compound & space group & system & functional & remark & volume [Å³/atom] & lab value \\
\hline
La2ZnIn intermetallic & Pmm2, #25 & - & r2SCAN+rVV10 & - & 27.4 & - \\
WRu3Co2 intermetallic & P-6m2, #187 & - & DFT-r2SCAN & - & 13.2 & - \\
SrCaRu2Si2 (strontium calcium ruthenium silicide) & P4mm, #99 & - & DFT-HSE06 & - & 21.7 & - \\
Mg4Zn3O7 & I4/mmm & -3% biaxial strain in the (001) plane & DFT-r2SCAN & - & 9.2 & - \\
Si4GeSn3 & Pmm2, #25 & biaxially strained by +1.6% in the (010) plane & DFT-PBEsol & - & 25.8 & - \\
Au2Mn intermetallic & C2/m, #12 & - & DFT-HSE06 & - & 17.2 & - \\
Sc3O (scandium oxide) & P6322, #182 & - & DFT-PBEsol & - & 17.3 & - \\
CsTaO3 & Cmmm & - & DFT-r2SCAN & - & 14.9 & - \\
TaRu3In2 intermetallic & P4/mmm, #123 & - & DFT-r2SCAN & - & 16.2 & - \\
SbSe & P-3m1, #164 & - & PET-OMat-S+D3(BJ) (machine-learned potential) & - & 27.0 & - \\
Ti2HfBi intermetallic & P4/mmm, #123 & - & DFT-r2SCAN & - & 20.0 & - \\
CuH2N & P-421m, #113 & - & HSE06+D3(BJ) & doubtful: it relaxed to a cell whose proportions differ from the given one's by over 8% & 7.2 & - \\
LiMg2GaS4 (lithium magnesium gallium sulfide) & I-42m, #121 & - & AM05 & - & 21.5 & - \\
tellurium(IV) oxide (TeO2) & Fdd2, #43 & under 5 GPa & DFT-HSE06 & - & 14.3 & TeO2 (P41212) at ambient pressure: volume = 14.66 Å³/atom (diffraction) \\
antifluorite dimagnesium silicide & - & +1.2% axial strain in the [001] direction & DFT-HSE06 & - & 21.4 & unstrained Mg2Si (Fm-3m): volume = 21.34 Å³/atom (diffraction) \\
NaZnTeH & R-3m & - & PET-OMat-S+D3(BJ) (machine-learned potential) & - & 20.8 & - \\
MgZr6Sn intermetallic & P-6m2, #187 & - & PET-OMAD-S (machine-learned potential) & - & 21.6 & - \\
Ti3Si4C7 & R3m, #160 & - & DFT-HSE06 & - & 11.4 & - \\
In3AlSb2As2 & C2, #5 & - & r2SCAN+SOC & - & 30.1 & - \\
Ga3AlN4 (gallium aluminum nitride) & I-42m, #121 & -4.5% axial strain in the [001] direction & DFT-PBEsol & - & 11.0 & - \\
LaBiTiAlO6 & R3, #146 & - & HSE03 & - & 11.7 & - \\
B6P2AsSb3 & P3m1, #156 & biaxially strained by -0.8% in the (10-10) plane & DFT-PBEsol & - & 14.8 & - \\
chalcopyrite-type zinc silicon diphosphide & - & -2% axial strain in the [110] direction & AM05 & - & 18.6 & - \\
CdHgSeTe & Pm & -0.8% uniaxial strain along [001] & MACE-MPA-0 (machine-learned potential) & - & 33.6 & - \\